First-principles data

Ba$_2$NbN$_3$ (#15)
functional: r²SCAN
remark: without LO-TO splitting
top zone-centre optical mode: 896 1/cm

Li$_2$BeSiTe$_4$ (#82)
functional: r²SCAN+rVV10
remark: without LO-TO splitting
top zone-centre optical mode: 444 1/cm

Ba4Sb6O19 (I23)
functional: r²SCAN
remark: without LO-TO splitting
top zone-centre optical mode: 756 1/cm

Cs$_3$Er$_2$I$_9$ (#194)
functional: r²SCAN+rVV10
remark: without LO-TO splitting
top zone-centre optical mode: 167 1/cm

Ni2SiO4 (Fd-3m)
functional: PBEsol+U
remark: without LO-TO splitting
top zone-centre optical mode: 816 1/cm
experiment: highest zone-centre phonon = 848 cm⁻¹ (Raman)

Ba$_2$YNbO$_6$ (#225)
functional: r²SCAN
remark: has imaginary modes; without LO-TO splitting
top zone-centre optical mode: 808 1/cm
experiment: highest zone-centre phonon = 806 cm⁻¹ (powder, Raman)

LiYSiO$_4$ (#14)
functional: r²SCAN
remark: without LO-TO splitting
top zone-centre optical mode: 1002 1/cm

Sr$_3$NiTa$_2$O$_9$ (#164)
functional: r²SCAN+U
remark: without LO-TO splitting
top zone-centre optical mode: 878 1/cm

Ba$_3$Y$_2$WO$_9$ (#71)
functional: r²SCAN
remark: has imaginary modes; without LO-TO splitting
top zone-centre optical mode: 832 1/cm

Ba$_2$Ge$_2$Se$_5$ (#62)
functional: r²SCAN+rVV10
remark: without LO-TO splitting
top zone-centre optical mode: 298 1/cm

La$_2$MoO$_6$ (#14)
functional: r²SCAN
remark: without LO-TO splitting
top zone-centre optical mode: 756 1/cm

Mn$_2$CrF$_6$ (#136)
functional: r²SCAN+U
remark: has imaginary modes; without LO-TO splitting
top zone-centre optical mode: 489 1/cm

Ga2Se2S (Imm2)
functional: r²SCAN+rVV10
remark: without LO-TO splitting
top zone-centre optical mode: 390 1/cm

Ni3PdO6 (R3)
functional: r²SCAN+U
remark: without LO-TO splitting
top zone-centre optical mode: 618 1/cm

Cu$_2$InAlSe$_3$S (#1)
functional: r²SCAN
remark: without LO-TO splitting
top zone-centre optical mode: 403 1/cm

Mn2NbO3(PO4) (Cm)
functional: r²SCAN+U
remark: without LO-TO splitting
top zone-centre optical mode: 1043 1/cm